First-principles data

We ran vdW-DF2 on HfWS2Te2 [P-6m2, no. 187] and found that its modulus of rigidity (Hill average) is 17.23 GPa, its aggregate Young's modulus Y (VRH) is 44.27 GPa, its elastic tensor component C11 is 115.9 GPa, its elastic tensor component C12 is 36.94 GPa, its elastic tensor component C13 is 8.82 GPa and its elastic tensor component C33 is 33.71 GPa.
We ran r2SCAN on Ga5PAs4 [Imm2, no. 44] and found that its heat of formation is -0.5 eV per atom.
We ran HSE06 on MgPb2S2Se [Immm] and found that its computed direct band gap is 1.860 eV.
When Pd3Ge2 [P-3m1, no. 164] is calculated with PBEsol, the D_calc is 9.631 g/cm3, the nearest-neighbor distance averaged over all atoms is 2.525 Å, the length of lattice vector a is 4.173 Å, the lattice constant c is 5.312 Å and the average Pd-site bond length (first coordination sphere) is 2.802 Å.
We ran r2SCAN on BaZnAsF [P4/nmm, no. 129] and found that its atomic volume is 21 Å^3/atom.
When IrCuAl6 [P4/mmm] is calculated with rSCAN, the DOS near EF (about ±0.2 eV) is 0.346 states/eV per atom.
We ran PBEsol on Ca2SnO4 [Pbam] (at 3 GPa) (remark: without LO-TO splitting) and found that its highest phonon wavenumber at q = 0 (without LO–TO splitting) is 612 1/cm.
When rock-salt TiC [Fm-3m] is calculated with HISS, the computed E_gap is 0.0 eV.
We ran PBEsol on SrMgSi [P4_2/mmc, no. 131] and found that its atomic volume is 29 Å^3/atom.
We ran rMS-RPBEl on VGaO2 [R-3m, no. 166] (remark: doubtful: the cells may be in different spin or electronic states, so their differences needn't come from the stated change) and found that its DOS near EF (about ±0.2 eV) is 0.709 states/eV per atom and its Fermi-surface average of vF is 3.070 10⁵ m/s.
We ran r2SCAN+D3(BJ) on TiSb2O6F2 [P-3] and found that its heat of formation is -2.0 eV per atom.
We ran HSE06 on Sn5CdS6 [C2/m, no. 12] and found that its computed E_gap is 0.6 eV.
We ran optB88-vdW on AlB2-type YB2 and found that its DOS near EF (about ±0.4 eV) is 0.336 states/eV per atom.
We ran r2SCAN on AlInGa2As3Sb [Amm2, no. 38] (+3% biaxial strain in the (001) plane) (remark: doubtful: the gap is so narrow that the bands may be crossed or inverted) and found that its computed E_gap is 0.1 eV.
We ran HSE06 on Hg2Zn2Se3Te [Cm] and found that its computed direct band gap is 0.731 eV.
When Ti2ZnGe [I4/mmm, no. 139] is calculated with r2SCAN, the basal-plane resistivity scaling figure of merit (ρ0λ) is 11.14 10⁻¹⁶ Ω m² and the ρλ figure of merit for c-axis transport is 13.35 10⁻¹⁶ Ω m².
When RbKMgH4 [I4mm, no. 107] (at 10 GPa) is calculated with PBEsol (remark: without LO-TO splitting), the highest phonon wavenumber at q = 0 (without LO–TO splitting) is 1557 1/cm.
We ran r2SCAN on Pb3Si4Ge7 [R3m, no. 160] (remark: doubtful; metallic, and in good metals electrons carry most of the heat; the lattice part leaves out scattering by electrons, so may be too high) and found that its c-axis lattice thermal conductivity at 300 K is 3.132 W m⁻¹ K⁻¹.
We ran PBEsol on MgGeO3 ilmenite (-1% uniaxial strain along [0001]) and found that its atomic volume is 10 Å^3/atom. Experimentally, unstrained MgGeO3 (R-3) has a volume of 9.67 Å³/atom (diffraction).
When CoNi3 [R-3m] is calculated with r2SCAN, the length of lattice vector a is 2.453 Å, the lattice constant c is 24.27 Å, the D_calc is 9.254 g/cm3, the nearest-neighbor distance averaged over all atoms is 2.453 Å, the minimum first-shell distance around Co is 2.453 Å and the longest Co–X distance (X = first-shell neighbor) is 2.465 Å.
When Ag2Pd3Zn [P4/mmm, no. 123] is calculated with r2SCAN, the atomic volume is 15 Å^3/atom.
When Ca3Mg3N4 [C2, no. 5] is calculated with r2SCAN+D4, the maximum zone-centre phonon frequency ω_max of the modelled cell is 522.1 1/cm.
When B2 FeSi (+2% biaxial strain in the (001) plane) is calculated with PBEsol, the atomic volume is 10 Å^3/atom.
We ran PET-MAD-S 1.6 (machine-learned potential) on LiCaZnF6 [P312] (on the lattice of LiSrZnF6) and found that its minimum optical phonon frequency ω_min at the Γ point (imaginary modes negative) is 141.5 1/cm.
We ran HISS on Ag2HgGeTeSSe2 [P1, no. 1] and found that its computed E_gap is 1.0 eV.
When BaSrI2Br2 [Pmn2_1, no. 31] is calculated with PET-OMat-S (machine-learned potential), the bulk modulus K is 25 GPa.
When SbSeI [P3m1, no. 156] is calculated with rev-vdW-DF2 (remark: doubtful), the c-axis lattice thermal conductivity at 300 K is 0.830 W m⁻¹ K⁻¹.
We ran WC on Sr2MgH6 [P-3m1] and found that its heat of formation is -0.5 eV per atom.
We ran PBEsol on Cu3InRh2O6 [C2/m] (remark: doubtful) and found that its static dielectric constant κ is 12.
We ran PET-OMAD-S (machine-learned potential) on Sr2Au3Si [Pmm2] and found that its minimum optical phonon frequency ω_min at the Γ point (imaginary modes negative) is 55.36 1/cm.
When rock-salt BaTe [Fm-3m] (-0.75% biaxial strain in the (001) plane) is calculated with PET-MAD-S 1.6+D3(BJ) (machine-learned potential), the isotropic average of the lattice thermal conductivity tensor at 300 K is 9.663 W m⁻¹ K⁻¹, the lattice thermal conductivity perpendicular to the c axis at 300 K is 10.09 W m⁻¹ K⁻¹, the c-axis lattice thermal conductivity at 300 K is 8.802 W m⁻¹ K⁻¹ and the κl,avg (300 K, no isotope scattering) is 9.944 W m⁻¹ K⁻¹.
When ScAg2GaS4 [I-4, no. 82] is calculated with r2SCAN, the effective mass of electrons is 0.92 mₑ.